Computed values

Within GGA-PBEsol, VPtGa (space group P63/mmc, hexagonal) (remark: not the ground state; doubtful; without LO-TO splitting) is found to have an ω_max(Γ) of 240 1/cm. Within GW (G0W0@HSE06), scheelite-type YAsO4 (space group I41/a, tetragonal) is found to have a calculated Eg of 7.49 eV. Within HSE06 hybrid DFT, Gd3GaO6 (space group Cm) is found to have a formation enthalpy of -2.99 eV atom⁻¹. Within r2SCAN meta-GGA, Pb3O4 (space group Pbam, orthorhombic) (under uniaxial strain of +4.5% in the [010] direction, other dimensions fixed) (remark: without LO-TO splitting) is found to have an ω_max(Γ) of 500 1/cm. As measured, unstrained Pb3O4 (minium, P42/mbc) has a highest zone-centre phonon of 548 cm⁻¹ (powder, 295 K, micro-Raman). Within HSE06 hybrid DFT, In2SnS (space group R-3m, rhombohedral) is found to have a lowest optical-branch frequency at the BZ center (negative for an imaginary mode) of 67.99 1/cm. Ga3In2Bi5 (space group I-4m2) (+2.4% biaxial strain in the (100) plane, other dimensions held) was studied in GGA-PBEsol, where its lowest optical-branch frequency at the BZ center (negative for an imaginary mode) equals 25.41 1/cm. anti-Ruddlesden–Popper Ca4As2O (space group I4/mmm, tetragonal) was studied in r2SCAN0, where its calculated Eg equals 2.90 eV. Cs2CaH2F2 (space group I4/mmm, tetragonal) was studied in optB88-vdW, where its orientationally averaged effective hole mass (harmonic average) equals 1.323 m_0, its isotropic shear modulus μ (Hill approximation) equals 14.09 GPa, its Young's modulus (Voigt–Reuss–Hill average) equals 36.02 GPa, its C11 equals 67.37 GPa and its C12 equals 16.52 GPa. Na3Sr3AsSb2 (space group P-62m, hexagonal) (at 1.5 GPa) was studied in r2SCAN meta-GGA, where its total (electronic + ionic) dielectric constant equals 14.0. Pb2HgSn3Se6 (space group C2/m, monoclinic) (-3% uniaxial strain parallel to [010]) was studied in r2SCAN meta-GGA (remark: doubtful: the gap is so narrow that the bands may be crossed or inverted), where its calculated minimum vertical band gap equals 0.593 eV. Ni6Ga4AlIn (space group I4/mmm) was studied in GGA-PBEsol, where its B0 equals 167 GPa. Within r2SCAN+D3(BJ), Bi3AsTe6 (space group R3m, rhombohedral) is found to have an orientationally averaged effective hole mass (harmonic average) of 0.145 m_0. LuCoZn (space group Imma) was studied in PET-OMat-S (machine-learned potential), where its isotropic shear modulus μ (Hill approximation) equals 40.83 GPa, its Young's modulus (Voigt–Reuss–Hill average) equals 108.1 GPa, its νH equals 0.324, its polycrystalline longitudinal elastic wave velocity vl equals 3.905 km s⁻¹, its transverse sound velocity vt of the polycrystalline aggregate equals 1.993 km s⁻¹ and its Debye temperature from elastic constants equals 263.2 K. CdHgSTe (space group R3m, rhombohedral) (ε_biax = -3.6% in the (10-10) plane) was studied in HISS, where its mean atomic volume equals 28.6 Å^3/atom. CaC2N2Se2 (space group C2/c, monoclinic) (+3.6% uniaxial strain parallel to [010]) was studied in r2SCAN meta-GGA (remark: without LO-TO splitting), where its ω_max(Γ) equals 2071 1/cm. Ti4GaGeN2 (space group P-6m2, hexagonal) was studied in GGA-PBEsol, where its mean atomic volume equals 12.6 Å^3/atom. Within GGA-PBEsol, HfPdAgAl (space group F-43m, cubic) (at 10 GPa) (remark: without LO-TO splitting) is found to have an ω_max(Γ) of 259 1/cm. Within SCAN, Y6Pd2LiAg3 (space group I4mm, tetragonal) (remark: doubtful: it includes the strain energy of another functional's geometry) is found to have an Y3PdAg2–Y3PdLi2 mixing energy (P4/mmm endmembers as reference) of -18.49 meV/atom. GaAl4P5 (space group I-4m2, tetragonal) (cell parameters taken from GaAl4As5) was studied in r2SCAN meta-GGA (remark: without LO-TO splitting), where its ω_max(Γ) equals 435 1/cm. Sr2GeN2F2 (space group P-3m1, trigonal) was studied in r2SCAN meta-GGA, where its calculated Eg equals 2.20 eV. Mo2OF8 (space group C2/m) was studied in r2SCAN+rVV10 (remark: doubtful: two programs disagree under rVV10), where its lattice parameter a equals 5.852 Å and its conventional-cell β equals 91.17 deg. SnVAsO6 (space group P312) was studied in PET-OMat-S (machine-learned potential) (remark: not the ground state), where its isotropic shear modulus μ (Hill approximation) equals 69.16 GPa, its Young's modulus (Voigt–Reuss–Hill average) equals 182.4 GPa, its C11 equals 271.9 GPa, its C12 equals 174.6 GPa, its C13 equals 105.9 GPa and its C33 equals 223.2 GPa. Within GGA-PBEsol, Cs3KSe2 (space group P-4m2, tetragonal) is found to have a total (electronic + ionic) dielectric constant of 7.1. NbNi2 (space group Cmcm, orthorhombic) (ε_biax = +1.6% in the (001) plane) was studied in r2SCAN meta-GGA (remark: without LO-TO splitting), where its ω_max(Γ) equals 238 1/cm. Within rVV10, Sn2SSeTe2 (space group P3m1, trigonal) (remark: doubtful: it relaxed to a cell whose proportions differ from the given one's by over 8%) is found to have a density of states N(E) averaged over approximately EF ± 0.2 eV of 0.426 states/eV per atom, an isotropic shear modulus μ (Hill approximation) of 10.86 GPa, a Young's modulus (Voigt–Reuss–Hill average) of 29.88 GPa, a C11 of 66.08 GPa, a C12 of 37.15 GPa and a C13 of 31.92 GPa. Within RS-DDH+SOC, TlBiTe2 (space group R3m, rhombohedral) is found to have a calculated Eg of 0.23 eV. Bi2In2S5O (space group P1, triclinic) was studied in DD-PBE0, where its calculated Eg equals 1.84 eV. Ca2In2S5 (space group P-3m1, trigonal) (biaxially strained by +1.6% in the (0001) plane, cell otherwise fixed) was studied in HSE06+D3, where its calculated Eg equals 1.57 eV. Hf6C2O (space group P-31m) was studied in WC, where its calculated Eg equals 0.00 eV. Y2Si2O7 (space group Fd-3m, cubic) was studied in r2SCAN+rVV10, where its orientationally averaged effective hole mass (harmonic average) equals 1.476 m_0. Within GGA-PBEsol, MnFe2Ni (space group I4/mmm, tetragonal) (ε_biax = +1% in the (001) plane) (remark: doubtful; without LO-TO splitting) is found to have an ω_max(Γ) of 269 1/cm. InGa5As3Sb3 (space group P3m1, trigonal) was studied in GGA-PBEsol, where its isotropic shear modulus μ (Hill approximation) equals 32.41 GPa, its Young's modulus (Voigt–Reuss–Hill average) equals 81.63 GPa, its C11 equals 105.5 GPa, its C12 equals 34.71 GPa, its C13 equals 28.51 GPa and its C33 equals 114.7 GPa.